Simulation summary

ZrTa3O6 (R-3) by GGA-PBEsol => elastic constant C33 232.2 GPa, elastic constant C44 83.28 GPa, highest zone-centre vibration of the computed cell 764.0 cm⁻¹, Poisson's ratio (Hill average) 0.307, longitudinal speed of sound in a polycrystal 5.144 km/s, transverse speed of sound in a polycrystal 2.713 km/s
SrFePtP2 (I-4m2) by r²SCAN => energy of formation -0.73 eV/atom
MgCdZn2Te2S2 (Cm) by optPBE-vdW (remark: doubtful) => hole mass (harmonic mean over directions) 0.273 m_e
AgHg2AlTe4 (I-42m) by OFR2 => mean electron mass 0.04 m_e
orthorhombic silicon disulfide by rev-vdW-DF2 (remark: doubtful: it relaxed to a cell whose proportions differ from the given one's by over 8%) => volume 24.1 Å³/atom; vs observed: volume 24.65 Å³/atom (diffraction)
HfTiAgCu (P4mm) by r²SCAN => density of states within about 0.2 eV of the Fermi level 0.558 states/eV per atom, mean Fermi velocity 4.067 10⁵ m/s, Drude plasma energy (mean over directions) 4.180 eV, Drude plasma energy (in the basal plane) 4.425 eV, Drude plasma energy (along c) 3.641 eV, resistivity times mean free path, ρλ (mean over directions) 12.87 10⁻¹⁶ Ω m²
Cu2FeSiSe4 (Fmm2) by SevenNet-0 (machine-learned potential) => energy of formation -0.27 eV/atom
Ca2LaAlN (P4/mmm) by GGA-PBEsol => density of states within about 0.2 eV of the Fermi level 1.000 states/eV per atom, shear modulus (Hill average) 36.99 GPa, Young's modulus (Hill average) 91.72 GPa, elastic constant C11 93.86 GPa, elastic constant C12 27.35 GPa, elastic constant C13 43.97 GPa
ordered Cu3Sn0.5Ge0.5 (P-6m2) by SevenNet-0 (machine-learned potential) => shear modulus (Hill average) 20.58 GPa, Young's modulus (Hill average) 58.31 GPa, elastic constant C11 135.8 GPa, elastic constant C12 99.21 GPa, elastic constant C13 104.4 GPa, elastic constant C33 168.5 GPa
TaNbWMn (Imm2) by GGA-PBEsol => volume 15.3 Å³/atom
CrB-type molybdenum monoboride, under biaxial strain of +3.6% in the (100) plane, other dimensions fixed by r²SCAN (remark: without LO-TO splitting) => top optical phonon 597 cm-1
RbSc2F7 (Cmmm) by PET-MAD-S 1.6 (machine-learned potential) => bulk modulus 81 GPa
CsInS2 (R-3m) by vdW-DF2 => mean electron mass 0.19 m_e
monoclinic Cu2GeS3 (Cc), +1.5% biaxial strain in the (001) plane by PET-OMat-S (machine-learned potential) => volume 19.2 Å³/atom
RhCu2Ga (P4/mmm) by DFT-LDA => density of states within about 0.2 eV of the Fermi level 0.219 states/eV per atom, mean Fermi velocity 6.834 10⁵ m/s
Zn2Si2PAs3 (C2), +2% biaxial strain parallel to (001) by r²SCAN => volume 21.3 Å³/atom